Calculated properties

Calculations on In3BN4 (space group Cm) with PET-MAD-S 1.6 (machine-learned potential) yield a V/N of 13.0 Å³/atom. With PBE, we obtain for δ-tungsten mononitride (space group P-6m2) an electronic DOS in a window of about ±0.2 eV centered on the Fermi energy of 0.493 states/eV per atom and an average electron speed at the Fermi level of 7.311 10⁵ m/s. With PBE, we obtain for Co2NiSi6 (space group I4/mmm) ((100) in-plane biaxial strain of +2%) a V/N of 13.2 Å³/atom. With revPBE, we obtain for SrZnOsO4 (space group I4mm) an enthalpy of formation of -1.33 eV atom⁻¹. Calculations on GaAl2BN4 (space group Pm) with PBE (remark: without LO-TO splitting) yield a highest optical phonon frequency at Γ of 906 cm-1. With r2SCAN, we obtain for Sc5AlN6 (space group C2/m) (+2.25% uniaxial strain along [100], other dimensions held) a calculated band gap Eg of 0.54 eV. With r2SCAN+rVV10, we obtain for Ta5RuN6 (space group R3) (6 GPa) an electronic DOS in a window of about ±0.4 eV centered on the Fermi energy of 0.355 states/eV per atom. With HSE06@PBE, we obtain for Ga7Te10 (space group R32) (+2.4% axial strain in the [1-100] direction) a calculated band gap Eg of 1.56 eV. Calculations on cubic barium zirconate (space group Pm-3m) (+0.8% axial strain in the [111] direction) with LDA (remark: without LO-TO splitting) yield a highest optical phonon frequency at Γ of 523 cm-1. Experimentally, unstrained BaZrO3 (cubic perovskite, Pm-3m) has a highest zone-centre phonon of 520 cm⁻¹ (ceramic, IR spectroscopy). Calculations on Au3CuSn4 (space group P2/m) with PBEsol yield an electronic DOS in a window of about ±0.2 eV centered on the Fermi energy of 0.330 states/eV per atom. With MACE-MPA-0 (machine-learned potential), we obtain for Zn4ZrP2As2 (space group P4/mmm) an enthalpy of formation of -0.28 eV atom⁻¹. With SevenNet-0 (machine-learned potential), we obtain for HgBe7Te8 (space group Pm) an enthalpy of formation of -0.35 eV atom⁻¹. Calculations on MgZnCl4 (space group C2/m) ((100) in-plane biaxial strain of +3.6%) with LDA (remark: doubtful) yield a hole eff. mass (directional harmonic avg.) of 1.115 m_0. With PW91, we obtain for Mo4Cr4CN7 (space group P3m1) ((0001) in-plane biaxial strain of +2%) (remark: doubtful) an electronic DOS in a window of about ±0.4 eV centered on the Fermi energy of 0.607 states/eV per atom. With WC, we obtain for a sheet of HfSeTe an electronic DOS in a window of about ±0.2 eV centered on the Fermi energy of 0.206 states/eV per atom. With LDA, we obtain for lead bromide (PbBr2) (space group P-3m1) a V/N of 32.1 Å³/atom. Experimentally, PbBr2 (Pnma) has a volume of 30.34 Å³/atom (diffraction). Calculations on WNbSi4 (space group Cmme) with PET-OMAD-S (machine-learned potential) yield an incompressibility of 185 GPa. With r2SCAN+D3(BJ), we obtain for SnGeSSe3 (space group P3m1) ((0001) in-plane biaxial strain of -2.4%) a total energy per atom referenced to zero strain of 14.47 meV/atom and a ⟨σ∥⟩ (tension positive) of -4.187 GPa. Calculations on AgCrSSe (space group R3m) (1.5 GPa) with SCAN yield a total magnetic moment per atom of 0.75 Bohr magnetons per atom. With r2SCAN, we obtain for rock-salt silver fluoride a V/N of 14.9 Å³/atom. In the lab, it shows a volume of 14.89 Å³/atom (diffraction). Calculations on Sn (space group P63/mmc) with PBE yield an electronic DOS in a window of about ±0.2 eV centered on the Fermi energy of 0.043 states/eV per atom, a VRH shear modulus G of 21.33 GPa, an E_VRH of 53.05 GPa, a C11 of 65.14 GPa, a C12 of 22.22 GPa and a C13 of 15.75 GPa. In experiments on Sn (I41/amd), the shear modulus is 20.8 GPa. In experiments on Sn (β, I41/amd), the Young's modulus is 50 GPa (298 K). Calculations on YTaS4 (space group C2/c) with LDA yield an enthalpy of formation of -1.69 eV atom⁻¹. With MACE-MPA-0 (machine-learned potential), we obtain for InAl2GaS6 (space group R3) a V/N of 19.0 Å³/atom. Calculations on MgPbCl2Br2 (space group Cm) with PET-OMat-S+D3(BJ) (machine-learned potential) yield an incompressibility of 18 GPa.